First-principles data

When SrPbCd₄O₆ (space group Cmmm) is calculated with PBE (remark: doubtful: the gap is so narrow that the bands may be inverted), the effective mass of electrons is 0.24 m0. We ran PET-OMat-S (machine-learned potential) on SnGeO₄ (space group Pmn2₁) ((010)-plane biaxial strain: +2%, cell clamped out of plane) and found that its E_strain is 11.90 meV atom⁻¹ and its avg. in-plane stress (+ = tension) is 8.117 GPa. When L12 LaPd3 (space group Pm-3m) is calculated with LDA (VWN) (remark: doubtful), the DOS near EF (about ±0.2 eV) is 0.238 states/eV per atom. When WTaS₂Se₂ (space group P3m1) is calculated with PET-OMat-S (machine-learned potential) (remark: doubtful: it includes the strain energy of another functional's geometry), the ΔEf is -0.78 eV atom⁻¹. We ran PBE on ScGa₂AlN₄ (space group Cm) and found that its effective mass of electrons is 0.25 m0. We ran PBE on hcp Re (space group P63/mmc) (at 15 GPa) and found that its DOS near EF (about ±0.2 eV) is 0.833 states/eV per atom and its ⟨vF⟩ is 5.617 10⁵ m/s. When AgAu₂Pt (space group F-43m) (cell parameters taken from AgAu₂In) is calculated with PBEsol, the softest optical mode frequency at q = 0 (negative if unstable) is 61.62 cm-1. We ran MACE-MPA-0 (machine-learned potential) on Hf4S7Se (space group R3m) (remark: without LO-TO splitting) and found that its ω_max(Γ) is 324 cm-1. When InGaSeTe (space group Ima2) is calculated with MACE-MPA-0 (machine-learned potential), the softest optical mode frequency at q = 0 (negative if unstable) is -38.90 cm-1. We ran MACE-MPA-0 (machine-learned potential) on a two-dimensional structure of MoTe₂ (uniaxial strain εxx = +1.2%, x ∥ shortest lattice vector) and found that its E_strain is 1.343 meV atom⁻¹ and its σ2D (uniaxial, tensile positive) is 0.992 N/m. When Co₂ZrSi₂ (space group I4/mmm) (biaxial ε∥ = +1.5%, (001) plane) is calculated with PET-OMAD-S (machine-learned potential), the volume is 13.4 Å^3/atom. When B2 CoGa (space group Pm-3m) is calculated with revPBE+SOC, the DOS near EF (about ±0.2 eV) is 0.606 states/eV per atom and the ⟨vF⟩ is 2.530 10⁵ m/s. When SnGe₃O₄ (space group Pm) is calculated with SevenNet-l3i5 (machine-learned potential) (remark: doubtful: it includes the strain energy of another functional's geometry), the ΔEf is -1.12 eV atom⁻¹. When rock-salt CsCl (space group Fm-3m) (+1% [111] uniaxial strain) is calculated with HSE06@PBE, the calculated VBM–CBM gap is 6.28 eV. Experiment gives unstrained CsCl (Pm-3m) a band gap of 8.2 eV. We ran PBEsol on rock-salt CsF (space group Fm-3m) ((001)-plane biaxial strain: +3%, cell clamped out of plane) (remark: without LO-TO splitting) and found that its ω_max(Γ) is 115 cm-1. In experiments on CsF (Fm-3m), the highest zone-centre phonon is 127 cm⁻¹ (film, far-infrared transmission). When AgPt₂AsO₄ (space group Immm) is calculated with PBE, the ΔEf is -0.13 eV atom⁻¹. When La₂NiO₄ (space group Fmmm) is calculated with vdW-DF-cx, the magnetization M is 0.00 μ_B/atom. We ran PBEsol on Bi2RuFeO6 (space group R3) and found that its DOS near EF (about ±0.2 eV) is 0.674 states/eV per atom, its spin polarization near the Fermi level is 21.79 % and its largest on-site spin moment is 3.598 μB. When NiPO4 (space group P3121) is calculated with MACE-MPA-0 (machine-learned potential), the softest optical mode frequency at q = 0 (negative if unstable) is 38.15 cm-1. When Co₂Pd (space group P-3m1) ((0001)-plane biaxial strain: -3%, cell clamped out of plane) is calculated with MEAM (force field) (remark: without LO-TO splitting), the ω_max(Γ) is 325 cm-1. We ran mBJ on Na4FeO3 (space group Cc) (no spin) and found that its calculated VBM–CBM gap is 2.70 eV. We ran HSE06 on KMgLaH₆ (space group P3m1) (cell parameters taken from KMgYH₆) and found that its calculated VBM–CBM gap is 3.73 eV. When ErNbO4 (space group I-4m2) is calculated with PBEsol, the volume is 14.4 Å^3/atom. We ran PBE on alpha-Sc and found that its elastic stiffness c33 is 101.1 GPa, its elastic stiffness c44 is 29.19 GPa, its Poisson's ratio (Voigt–Reuss–Hill average) is 0.256, its polycrystalline longitudinal elastic wave velocity vl is 5.650 km/s, its vt (polycrystal) is 3.237 km/s and its θD from elastic constants is 368.0 K. Experimentally, it has a C33 of 106.2 GPa (single crystal, 300 K), a C44 of 27.7 GPa (295 K, measured values compiled by Hearmon), a Poisson's ratio of 0.279 (polycrystal, 295 K), a longitudinal speed of sound of 5.57 km/s (polycrystal, transducer transit time), a transverse speed of sound of 3.07 km/s and a Debye temperature of 360 K (low-temperature value).